Calculated properties

When SrCaGa2H2F8 (space group I4/mmm) (biaxially strained by -2% in the (100) plane) is calculated with DFT (PBEsol), the c-axis length is 6.482 Å, the ρ_calc is 3.874 g cm⁻³, the average distance from each atom to its closest neighbor is 1.903 Å, the min. F–1NN distance is 1.917 Å, the maximum distance from F to its first-shell neighbors is 1.927 Å and the strain perpendicular to the (100) plane is 1.209 %.

When NbP (space group I4_1md) is calculated with DFT (PBEsol), the lowest zone-center optical phonon frequency (negative if imaginary) is 187.7 cm⁻¹.

We ran PET-MAD-S 1.6+D3(BJ) (machine-learned potential) on Ga4Te2SeS (space group P3m1) (biaxially strained by +2.4% in the (0001) plane) and found that its lowest zone-center optical phonon frequency (negative if imaginary) is 21.38 cm⁻¹.

We ran SevenNet-l3i5 (machine-learned potential) on Ti3WCo8 (space group R3m) and found that its polycrystalline shear modulus in the Voigt-Reuss-Hill approximation is 75.21 GPa, its VRH Young's modulus is 200.0 GPa, its elastic constant C11 is 300.2 GPa, its elastic constant C12 is 147.2 GPa, its elastic constant C13 is 135.7 GPa and its elastic constant C33 is 319.3 GPa.

We ran DFT (LDA) on WTiO4 (space group Cmmm) and found that its mean atomic volume is 10.5 Å³ per atom.

When BSbGaAl2As5 (space group R3m) is calculated with PET-OMat-S (machine-learned potential), the lowest zone-center optical phonon frequency (negative if imaginary) is 14.52 cm⁻¹.

When ZrSn4S10 (space group P-3m1) (biaxially strained by +0.8% in the (0001) plane) is calculated with GLLB-SC, the computed minimum vertical band gap is 2.458 eV.

We ran DFT (PBE) on a nanosheet of MoSeTe (+1% equibiaxial in-plane strain) and found that its computed energy gap is 1.31 eV.

We ran PBE+U on PbVCrO4 (space group Pnma) and found that its formation enthalpy is -2.09 eV per atom.

We ran DFT (PBEsol) on ZrN (space group P6_3/mmc) (remark: doubtful) and found that its mean magnitude of the group velocity on the Fermi surface is 4.774 10⁵ m/s.

We ran DFT (PBE) on C15 ZrW2 (biaxially strained by +1.5% in the (001) plane) and found that its mean atomic volume is 18.9 Å³ per atom. Experiment gives unstrained ZrW2 (Fd-3m) a volume of 18.51 Å³/atom (diffraction).

When Ba2GaTaO6 (space group P4/mmm) is calculated with DFT (r2SCAN) (remark: doubtful), the CBM effective mass is 0.46 m_e.

When Ta2WCo9 (space group R3m) (under uniaxial strain of +0.75% in the [11-20] direction) is calculated with DFT (PBEsol), the mean transverse normal strain is -0.199 %.

When HfSiO4 (space group P2_1) (under biaxial strain of -3% in the (001) plane, other dimensions fixed) is calculated with B3LYP+D3(BJ), the computed energy gap is 6.61 eV. Measurements on unstrained HfSiO4 (amorphous) find a band gap of 6.0 eV.

When ZrTi3Si4 (space group Cmc21) is calculated with DFT (r2SCAN), the mean atomic volume is 15.6 Å³ per atom.

We ran DFT (PBE) on CsLiH4SO5 (space group Cm) and found that its mean atomic volume is 13.3 Å³ per atom. In experiments on it, the volume is 12.84 Å³/atom (diffraction).